According to LDA, monoclinic Nb₂WVO₈ (No. 10) has a lattice parameter a of 4.791 angstrom, a unit-cell parameter b of 2.814 angstrom and a c-axis lattice parameter of 9.583 angstrom.
According to PBEsol, PtGe2 (Pnnm) has a lattice parameter a of 5.763 angstrom, a unit-cell parameter b of 6.215 angstrom and a c-axis lattice parameter of 2.922 angstrom. As measured, it has a = 5.779, b = 6.197, c = 2.914 Å (diffraction, on the paper's own axes).
At the PBE level, CuAu-ordered Ga2SbAs (P-4m2) shows a lattice parameter a of 4.231 angstrom, a c-axis lattice parameter of 5.998 angstrom, a crystallographic density D_x of 5.199 g/cm3, a mean NN distance of 2.565 angstrom and an average distance between Ga and its 4 nearest neighbours of 2.594 angstrom.
At the PBEsol level, a Sc atom occupying a Ca lattice site (Sc_Ca) in tr6-CaSi₂ (with 25% scandium) shows a lattice parameter a of 3.841 angstrom, a c-axis lattice parameter of 28.59 angstrom, an average bond length at the dopant site (7 nearest neighbors) of 2.808 angstrom and a per-atom volume change ΔV/V_0 of -4.845 %.
At the PBE level, tetragonal SnF₂ (No. 92) shows a lattice parameter a of 5.287 angstrom, a c-axis lattice parameter of 8.584 angstrom, a crystallographic density D_x of 4.338 g/cm3, a mean NN distance of 2.120 angstrom and an average distance between Sn and its 4 nearest neighbours of 2.243 angstrom. As measured, SnF2 (monoclinic, C2/c) has a density of 4.87 g/cm³ (293 K).
According to rVV10, W4SeTe7 (P3m1) has a lattice parameter a of 3.564 angstrom and a c-axis lattice parameter of 28.28 angstrom.
According to r²SCAN, N substituting for C in Hf2CSn MAX phase (P63/mmc) (12.5% N) has a lattice parameter a of 3.321 angstrom, a c-axis lattice parameter of 14.37 angstrom, an average bond length at the dopant site (6 nearest neighbors) of 2.272 angstrom and a per-atom volume change ΔV/V_0 of -0.620 %.
At the PBE level, a Sn atom occupying an Al lattice site (Sn_Al) in tetragonal PtCuAl₄ (No. 97) (on 1 of 16 sublattice sites) shows a lattice parameter a of 6.175 angstrom, a c-axis lattice parameter of 5.035 angstrom, an average bond length at the dopant site (15 nearest neighbors) of 3.078 angstrom and a per-atom volume change ΔV/V_0 of 2.132 %.
At the PBE level, epsilon-Fe (remark: doubtful) shows a lattice parameter a of 2.458 angstrom and a c-axis lattice parameter of 3.887 angstrom.
At the PBEsol level, a B atom occupying a Si lattice site (B_Si) (site 2 of 13) in triclinic GeSi₁₃ (No. 1) (on 1 of 26 sublattice sites) shows a lattice parameter a of 3.799 angstrom, a unit-cell parameter b of 6.601 angstrom, a c-axis lattice parameter of 11.47 angstrom, an average bond length at the dopant site (4 nearest neighbors) of 2.058 angstrom and a per-atom volume change ΔV/V_0 of -3.341 %.
At the PBEsol level, CsCl-type AgZn shows a lattice parameter a of 3.118 angstrom, a crystallographic density D_x of 9.489 g/cm3, a mean NN distance of 2.700 angstrom and an average distance between Ag and its 8 nearest neighbours of 2.700 angstrom. Experiment gives it a = 3.16 Å (β', CsCl type, 298 K).
According to PBE, LiAg3Br4 (C2/m) has a lattice parameter a of 13.56 angstrom, a unit-cell parameter b of 4.085 angstrom, a c-axis lattice parameter of 7.100 angstrom, a crystallographic density D_x of 5.573 g/cm3, a mean NN distance of 2.860 angstrom and a conventional-cell β of 99.94 degrees.
According to r²SCAN, an As atom occupying a Se lattice site (As_Se) in tetragonal Na₂Ag₂SeTe (No. 99) (on 1 of 4 sublattice sites) has a lattice parameter a of 4.365 angstrom, a c-axis lattice parameter of 7.425 angstrom, an average bond length at the dopant site (9 nearest neighbors) of 2.927 angstrom and a per-atom volume change ΔV/V_0 of -0.078 %.
At the PBEsol level, a Ge atom occupying a Sb lattice site (Ge_Sb) in monoclinic Na₉Sb₂P (No. 12) (on 1 of 4 sublattice sites) shows a lattice parameter a of 8.944 angstrom, a unit-cell parameter b of 15.49 angstrom, a c-axis lattice parameter of 5.105 angstrom, an average bond length at the dopant site (14 nearest neighbors) of 3.367 angstrom and a per-atom volume change ΔV/V_0 of -0.986 %.
According to PBE, a F atom occupying an O lattice site (F_O) in rhombohedral NaNbO₃ (No. 161) (on 1 of 18 sublattice sites) has a lattice parameter a of 5.605 angstrom, a c-axis lattice parameter of 13.73 angstrom, an average distance from the dopant site to its nearest neighbor of 2.265 angstrom and a per-atom volume change ΔV/V_0 of -0.261 %.
At the rev-vdW-DF2 level, SnF4 (I4/mmm) (under +0.8% of biaxial strain in the (001) plane) shows a lattice parameter a of 4.157 angstrom and a c-axis lattice parameter of 7.855 angstrom. Measurements on unstrained SnF4 (I4/mmm) find a = 4.05, c = 7.93 Å (diffraction).
According to PBEsol, rhombohedral Au₂CuSn₃ (No. 167) has a lattice parameter a of 7.432 angstrom, a c-axis lattice parameter of 15.98 angstrom, a crystallographic density D_x of 10.60 g/cm3, a mean NN distance of 2.685 angstrom and a shortest interatomic contact of 2.600 angstrom.
At the PBE level, trigonal SnGe₂SeTe₂ (No. 156) shows a lattice parameter a of 4.234 angstrom, a c-axis lattice parameter of 10.87 angstrom, a crystallographic density D_x of 5.889 g/cm3, a mean NN distance of 2.857 angstrom and a shortest interatomic contact of 2.854 angstrom.
At the PBEsol level, tetragonal TiVO₄ (No. 113) shows a lattice parameter a of 4.562 angstrom, a c-axis lattice parameter of 5.771 angstrom, a crystallographic density D_x of 4.503 g/cm3, a mean NN distance of 1.898 angstrom and a shortest interatomic contact of 1.873 angstrom.
According to PBEsol, In2AlSb2As (Imm2) has a lattice parameter a of 4.406 angstrom, a unit-cell parameter b of 13.29 angstrom, a c-axis lattice parameter of 6.223 angstrom, a crystallographic density D_x of 5.242 g/cm3, a mean NN distance of 2.615 angstrom and a shortest interatomic contact of 2.540 angstrom.
At the LDA level, zircon-type HfSiO₄ shows a lattice parameter a of 6.513 angstrom, a c-axis lattice parameter of 5.928 angstrom, a crystallographic density D_x of 7.146 g/cm3, a mean NN distance of 1.701 angstrom and an average distance between Si and its 4 nearest neighbours of 1.623 angstrom. In the lab, it shows a = 6.581 Å (zircon type (hafnon), synthetic) and a density of 6.976 g/cm³ (hafnon, X-ray).
At the r²SCAN level, B2 YIn (No. 221) shows a lattice parameter a of 3.754 angstrom, a crystallographic density D_x of 6.394 g/cm3, a mean NN distance of 3.251 angstrom and an average distance between In and its 8 nearest neighbours of 3.251 angstrom. In the lab, it shows a = 3.806 Å (CsCl type, 298 K).
At the PBEsol level, a Hg atom occupying a Cd lattice site (Hg_Cd) (site 3 of 4) in rhombohedral ordered CdSe₀.₂₅Te₀.₇₅ (No. 160) (on 1 of 16 sublattice sites) shows a lattice parameter a of 4.527 angstrom, a c-axis lattice parameter of 44.26 angstrom, an average bond length at the dopant site (4 nearest neighbors) of 2.755 angstrom and a per-atom volume change ΔV/V_0 of 0.181 %.
At the LDA level, Ga3BP3Sb (Pmm2) shows a lattice parameter a of 3.722 angstrom, a unit-cell parameter b of 3.771 angstrom and a c-axis lattice parameter of 10.84 angstrom.
According to PBEsol, Ga3AlAsP2Sb (Aem2) has a lattice parameter a of 8.019 angstrom, a unit-cell parameter b of 8.018 angstrom and a c-axis lattice parameter of 11.29 angstrom.
According to LDA, cubic YB₆ (No. 221) has a lattice parameter a of 4.041 angstrom. In experiments on it, a = 4.102 Å (CaB6 type, polycrystal, prepared by borothermal method).
At the PBE level, α-Li₂O shows a lattice parameter a of 4.626 angstrom, a crystallographic density D_x of 2.004 g/cm3, a mean NN distance of 2.003 angstrom and a shortest interatomic contact of 2.003 angstrom. In the lab, Li2O (Fm-3m) shows a = 4.628 Å (antifluorite) and a density of 2.013 g/cm³ (given as specific gravity).
At the LDA level, monoclinic ordered Ga₀.₅Al₀.₅Sb (No. 8) shows a lattice parameter a of 15.99 angstrom, a unit-cell parameter b of 4.300 angstrom and a c-axis lattice parameter of 10.26 angstrom.
At the PBE level, S substituting for N (next to 6 Sc) in Sc3AlN4 (Pm-3m) (1 in 16) shows a lattice parameter a of 4.481 angstrom, an average bond length at the dopant site (6 nearest neighbors) of 2.378 angstrom and a per-atom volume change ΔV/V_0 of 3.489 %.
At the PBEsol level, monoclinic ordered Sn₀.₅Si₀.₅O₂ (No. 14) shows a lattice parameter a of 5.277 angstrom, a unit-cell parameter b of 4.550 angstrom, a c-axis lattice parameter of 5.287 angstrom, a crystallographic density D_x of 5.925 g/cm3, a mean NN distance of 1.822 angstrom and a conventional-cell β of 111.5 degrees.
According to PBE, HfZrO4 (P21/m) has a lattice parameter a of 6.370 angstrom, a unit-cell parameter b of 3.607 angstrom, a c-axis lattice parameter of 6.373 angstrom, a crystallographic density D_x of 8.112 g/cm3, a mean NN distance of 2.069 angstrom and a conventional-cell β of 111.1 degrees.
According to PBE+D3(BJ), a Sb atom occupying a Te lattice site (Sb_Te) in trigonal PtTe₂ (No. 164) (with 5.56% antimony) has a lattice parameter a of 4.048 angstrom, a c-axis lattice parameter of 5.079 angstrom, an average bond length at the dopant site (3 nearest neighbors) of 2.700 angstrom and a per-atom volume change ΔV/V_0 of -0.578 %.